Calculated properties

compound, symmetry, system, experiment, method, remark, result
ZrScH4, R-3m, -, -, PET-MAD-S 1.6 (machine-learned potential), -, second-order elastic constant C44 56.60 GPa
ferroelectric TaLiO3, R3c, -2.4% biaxial strain in the (11-20) plane, "unstrained TaLiO3 (R3c): a = 5.154, c = 13.781 Å (single crystal, 298 K, congruent composition); unstrained TaLiO3 (trigonal, R3c): density 7.45 g/cm³ (single crystal, 298 K)", DFT (PBEsol), -, cell parameter a 5.054 angstrom; unit-cell parameter c 13.41 angstrom; crystallographic density Dx 7.778 g/cm³; avg. NN distance rNN 1.918 angstrom; min. O–1NN distance 1.896 angstrom; maximum first-shell bond length around oxygen 2.279 angstrom
B2AlN3, I-4m2, -, -, PBEsol0, -, theoretical Eg^dir 5.624 eV
In2Al3B3N8, Pm, -, -, DFT-LDA, doubtful: it includes the strain energy of another functional's geometry, E_f -0.98 eV atom⁻¹
MnCdPI, Cm, +1% biaxial strain in the (001) plane, -, optB86b-vdW, -, net spin moment 0.00 μB/atom
NbSSe, P3m1, on the lattice of MoSSe, -, PBE+D3(BJ), -, avg. NN distance rNN 2.493 angstrom; Nb-site bond length averaged over the 6 nearest neighbours 2.505 angstrom
Ni2Li2CS, P4mm, -, -, MACE-MPA-0 (machine-learned potential), -, second-order elastic constant C44 8.48 GPa; νH 0.326
NiPtSi2, Pmn2_1, at 6 GPa, -, DFT (PBE), -, electronic DOS in a window of about ±0.2 eV centered on the Fermi energy 0.285 states/eV per atom
cubic perovskite TiBaO3, -, +2% biaxial strain in the (001) plane, -, PBEsol+U, doubtful, orientationally averaged effective hole mass (harmonic average) 1.116 m_0
Ti2TaBa3O9, P4/mmm, -, -, SevenNet-l3i5 (machine-learned potential), without LO-TO splitting, maximum zone-center phonon frequency (no LO-TO splitting) 587 cm^-1
SnC3O8, C2/m, -, -, DFT-LDA, -, crystallographic density Dx 4.522 g/cm³; avg. NN distance rNN 1.568 angstrom; cell parameter a 9.366 angstrom; unit-cell parameter c 4.484 angstrom; C-site bond length averaged over the 6 nearest neighbours 1.772 angstrom
Ta2W3Nb, Cmm2, -, -, MACE-MPA-0 (machine-learned potential), without LO-TO splitting, maximum zone-center phonon frequency (no LO-TO splitting) 189 cm^-1
orthorhombic NiGe, Pnma, -1% biaxial strain in the (010) plane, "NiGe (Pnma): a = 5.381, b = 3.428, c = 5.811 Å (diffraction, on the paper's own axes)", DFT (PBE), -, cell parameter a 5.339 angstrom; unit cell dimension b 3.529 angstrom; unit-cell parameter c 5.783 angstrom; crystallographic density Dx 8.005 g/cm³; avg. NN distance rNN 2.348 angstrom; min. Ni–1NN distance 2.348 angstrom
BeMgSe4, P2_1/c, -, -, DFT (PBE), doubtful, electron effective mass m* 0.61 m_0
NiPd, P-3m1, -, -, DFT (PBEsol), -, E_f 0.09 eV atom⁻¹
Hg2Cd3S5, I-4m2, -, -, DFT (PBEsol), -, V/N 25.1 Å³ per atom
ZrSiO4, P2_1/c, -, -, DFT (PBEsol), doubtful, orientationally averaged effective hole mass (harmonic average) 2.239 m_0
NbN, Fm-3m, -, volume 10.50 Å³/atom (diffraction), DFT (PBEsol), -, V/N 10.5 Å³ per atom
Hf2ScKO6, I-42m, -, -, DFT (PBEsol), -, E_f -3.21 eV atom⁻¹
B2 NiAl, Pm-3m, at 1.5 GPa, -, DFT (r2SCAN), without LO-TO splitting, maximum zone-center phonon frequency (no LO-TO splitting) 314 cm^-1
PtTi3Si4, P2_1/m, +2.4% uniaxial strain along [100], -, PET-MAD-S 1.6 (machine-learned potential), -, strain energy 2.979 meV atom⁻¹; applied uniaxial stress (σ > 0 for tension) 2.670 GPa
Ge5Si7, Cm, -, -, GFN1-xTB (tight binding), -, V/N 22.9 Å³ per atom
CuAgCeGe2, I-4m2, -0.5% biaxial strain in the (001) plane, -, DFT (PBEsol), doubtful, electronic DOS in a window of about ±0.2 eV centered on the Fermi energy 1.368 states/eV per atom; spin polarization ratio near the Fermi energy 76.85 %
CaS3, Pmm2, at 2 GPa, -, DFT (PBEsol), doubtful, electronic DOS in a window of about ±0.2 eV centered on the Fermi energy 0.153 states/eV per atom